Simulation summary

CuIn₃Sb₂Te₂ [P-4m2] | r²SCAN+rVV10 | volume: 32.2 Å^3/atom
Ti(SeO₃)₂ [P2₁/c] | DFT (r2SCAN) | volume: 16.1 Å^3/atom [expt.: volume = 13.75 Å³/atom (diffraction)]
ordered HgTe₀.₂₅Se₀.₇₅ [Pmn2₁] | r²SCAN+rVV10 | volume: 30.4 Å^3/atom
Ba₃MoN₃ [P6₃/m] | DFT (r2SCAN) | volume: 24.6 Å^3/atom
1T-VSe₂ | r²SCAN+rVV10 | volume: 20.5 Å^3/atom
Mn₂Ga₃ [P4₁32], spin polarisation off | DFT (r2SCAN) | volume: 12.8 Å^3/atom
Ag₂CdGeTe₄ [I-4] | hybrid DFT (HSE06) | volume: 32.5 Å^3/atom
B1 BaO | PBE0 | volume: 21.1 Å^3/atom
CsTe₄ [P2₁/c] | DFT (r2SCAN) | volume: 42.5 Å^3/atom
Pb(HCO₂)₂ [P2₁2₁2₁] | r²SCAN+rVV10 | volume: 11.4 Å^3/atom [expt.: volume = 11.78 Å³/atom (297 K, diffraction)]
Ta₃O₇F [Cmmm] | DFT (r2SCAN) | volume: 14.2 Å^3/atom
ordered Mg₀.₈Cd₀.₂Se [Cmc2₁] | DFT (r2SCAN) | volume: 26.7 Å^3/atom
HfMoN [P4/nmm] | DFT (r2SCAN) | volume: 13.1 Å^3/atom
Sc₂ZrAg [Fm-3m] | DFT (r2SCAN) | volume: 21.6 Å^3/atom
KMgBO₃ [P2₁3] | DFT (r2SCAN) | volume: 13.2 Å^3/atom [expt.: volume = 13.30 Å³/atom (295 K, diffraction)]
Y₃Cu₅ [Cmcm] | DFT (r2SCAN) | volume: 18.8 Å^3/atom